Q: What does r²SCAN give for the (001) facet of Ag2HgGeSe4 (I-42m)?
A: The surface energy is 0.2 J/m2.

Q: What does r2SCAN+rVV10 give for Heusler ScCu2In?
A: The formation energy is -0.4 eV/atom.

In the lab, TiRh (phase not stated) shows a formation enthalpy of -143 kJ/mol (calorimetry at 1400 K, high-temperature mixing calorimetry).
Q: What does r2SCAN+rVV10 give for TiRh (P4/mmm)?
A: The formation energy is -0.8 eV/atom.

Q: What does GLLB-SC give for Ba2SrY2Cu2PtO10 (C2/m)?
A: The computed excess of the least direct gap over the band gap in GLLB-SC is 0.12 eV.

Q: What does r²SCAN give for Cu4MnSe4 (I-42m)?
A: The magnetic moment is 0.4 μB/atom.

Task: estimate the an optimally tuned hybrid (PBE-based, with a spin-orbit correction) result for LiNbO3-type LiTaO3.
Answer: computed excess of the least direct gap over the band gap, by the optimally tuned hybrid 0.02 eV

Q: What does r²SCAN give for the (111) facet of Ti3Ni4As4 (Pm) (non-spin-polarized)?
A: The surface energy is 1.5 J/m2.

Task: estimate the PBEsol+DMFT at 600 K result for Al3VO6 (R3) (double counting: following, bands: pbesol, kelvin: 600).
Answer: magnetic ions' share of the states at the poorer edge of the gap by DMFT, taken as 0 if there is no gap or a wide band sets it 87 %

Task: estimate the r²SCAN result for ZrTa2C3 (P-3m1).
Answer: formation energy -0.8 eV/atom

Task: estimate the HSE06+D3 result for alpha-GeSe (Pnma).
Answer: magnetic moment 0.0 μB/atom

Q: What does r²SCAN give for the (310) facet of MnCo (Pm-3m)?
A: The surface energy is 2.3 J/m2.

Measurements on Ti3O (P-31c) find a volume of 13.72 Å³/atom (diffraction).
Task: estimate the r²SCAN result for Ti3O (P-31c).
Answer: volume 14 Å³/atom

Q: What does r²SCAN give for TmCoGa3 (Pnma)?
A: The shear modulus is 53 GPa and the Young's modulus is 135 GPa.

Task: estimate the HSE result for TeSe3O9 (Cc).
Answer: computed band gap 3.7 eV

Q: What does r2SCAN+rVV10 give for CuBeGaSe3 (Cc)?
A: The shear modulus is 38 GPa and the Young's modulus is 98 GPa.

Task: estimate the r²SCAN result for the (10-13) facet of GdZnGa (P63/mmc).
Answer: work function 3.4 eV

Task: estimate the diffusion Monte Carlo on cohesion (with LDA's fixed nodes) result for Zr2N2S (P63/mmc).
Answer: cohesive energy by diffusion Monte Carlo 6.94 eV per atom

Task: estimate the r²SCAN result for the (10-11) facet of TiWP2 (P-3m1).
Answer: surface energy 1.9 J/m2

Task: estimate the r²SCAN result for Fe7Ni5 (P4/mmm).
Answer: shear modulus 58 GPa and Young's modulus 159 GPa

Q: What does r²SCAN give for La3Re2O10 (C2/m)?
A: The density is 7.88 g/cm³, the energy above competing phases is -28 meV/atom and the cohesive energy is 6.51 eV/atom.

Q: What does HSE give for Ba2SiSe3S (P21)?
A: The computed least direct gap is 3.59 eV.

Task: estimate the r²SCAN result for CaMgSi (Pnma).
Answer: bulk modulus 53 GPa

Q: What does r²SCAN give for Ca2NiSi (R3m)?
A: The bulk modulus is 32 GPa.

Task: estimate the r²SCAN result for the (013) facet of Sc2Au (Pnma).
Answer: surface energy 1.6 J/m2